PBE run on delafossite PtCoO2 finished: lattice parameter a = 2.853 Å, c-axis length = 17.93 Å, crystal density = 11.28 g/cm3, average nearest-neighbor distance = 1.939 Å, minimum atomic pair distance r_min = 1.914 Å; vs measured: a = 2.823, c = 17.808 Å (delafossite, hexagonal setting, powder XRD)
r²SCAN run on CaZnBiF (space group P4/nmm, No. 129) finished: lattice parameter a = 4.225 Å, c-axis length = 9.330 Å, crystal density = 6.647 g/cm3, average nearest-neighbor distance = 2.596 Å, minimum atomic pair distance r_min = 2.409 Å
PBEsol run on Ru2CoNi (space group Pmmm, No. 47) finished: lattice parameter a = 2.569 Å, b lattice parameter = 3.605 Å, c-axis length = 5.128 Å, crystal density = 11.18 g/cm3, average nearest-neighbor distance = 2.551 Å, minimum atomic pair distance r_min = 2.545 Å
PBE run on wurtzite InSb (space group P63mc) finished: lattice parameter a = 4.680 Å, c-axis length = 7.700 Å; vs measured: InSb (P63mc): a = 4.571, c = 7.522 Å (nanostructure, X-ray diffraction)
PBE run on Al3InP2Sb2 (space group P1, No. 1) finished: lattice parameter a = 4.224 Å, b lattice parameter = 7.296 Å, c-axis length = 7.302 Å
PBE+D3(BJ) run on BiSb3Se2Te4 (space group Cm, No. 8) finished: lattice parameter a = 19.79 Å, b lattice parameter = 4.215 Å, c-axis length = 7.310 Å, crystal density = 6.821 g/cm3, average nearest-neighbor distance = 2.988 Å, interaxial angle β in the conventional cell = 97.03 °
PBEsol run on ZrO2 (space group Pnma, No. 62) finished: lattice parameter a = 6.495 Å, b lattice parameter = 4.006 Å, c-axis length = 9.685 Å
rev-vdW-DF2 run on SbBN2 (space group P-3m1), O substituting for N (next to 3 Sb), 1 in 16 finished: lattice parameter a = 2.851 Å, c-axis length = 15.75 Å, average distance from the dopant site to its 3 nearest neighbors = 2.091 Å, per-atom volume change ΔV/V_0 = -1.304 %